Computed values

Calculations on the (11-28) facet of hexagonal SrGaGe in P63/mmc, no. 194 with r2SCAN+rVV10 yield a surface energy of 0.84 J/m2. Calculations on monoclinic AgGe2Te3 in C2/m, no. 12 with r2SCAN+rVV10 yield a formation energy of -0.01 eV/atom. Calculations on SrBiMnFeO6 in R3 with PBEsol+U, on the structure from r2SCAN+U, of the electrons alone, at long wavelengths yield a birefringence of 0.015 and a refractive index of 3.085. In experiments on SrAl4O7 (C2/c), the volume is 13.03 Å³/atom (diffraction). With DFT-r2SCAN, we obtain for orthorhombic strontium dialuminate in Pnma, no. 62 a volume of 13.8 Å³/atom. When ThO2 (Fm-3m) is measured, the density is 10010 kg/m³ (cubic) and the cohesive energy is 8.022 eV per atom (heats of formation). With DFT-r2SCAN, we obtain for thorianite (thorium oxide) a density of 9.97 g/cm³, an energy above competing phases of -367 meV/atom and a cohesive energy of 8.05 eV/atom. With DFT-PBEsol, we obtain for the (110) facet of Heusler Au2HfIn a surface energy of 1.21 J/m2. Calculations on rhombohedral Ba3Ir2O9 in R-3c, no. 167 (temperature: 100, grain: 150) with DFT-r2SCAN (remark: without scattering by spins) yield a lattice thermal conductivity in its best direction at 100 K by the Boltzmann equation in r2SCAN of 6.45 W/(m K), a mean lattice thermal conductivity with one isotope of each element at 100 K by the Boltzmann equation in r2SCAN of 6.26 W/(m K), a lattice thermal conductivity along a at 100 K by the Boltzmann equation in r2SCAN of 6.45 W/(m K), a lattice thermal conductivity along b at 100 K by the Boltzmann equation in r2SCAN of 6.45 W/(m K) and a lattice thermal conductivity along c at 100 K by the Boltzmann equation in r2SCAN of 5.74 W/(m K). With r2SCAN+rVV10, for the best-conducting or the mean polarisation, we obtain for tetragonal YCu2Si2 in I4/mmm, no. 139 (remark: above a zero of ε1 at 1.15 eV that is too damped to count) an energy of the lowest plasmon for the best-conducting or the mean polarisation of 16.65 eV. With DFT-r2SCAN, we obtain for orthorhombic Cd4Ge2O7(O3) in Imm2, no. 44 a volume of 17.6 Å³/atom. Calculations on orthorhombic ZrGe2O6 in Pbcn, no. 60 with DFT-r2SCAN yield a bulk modulus of 231 GPa. Experimentally, LiNbO3 (R3c) has a bulk modulus of 112 GPa. With DFT-r2SCAN, we obtain for ferroelectric LiNbO3 in R3c a bulk modulus of 117 GPa. With DFT-r2SCAN, we obtain for orthorhombic HoPtAl in Pnma, no. 62 (remark: 4f levels left out) a computed band gap of 0.00 eV.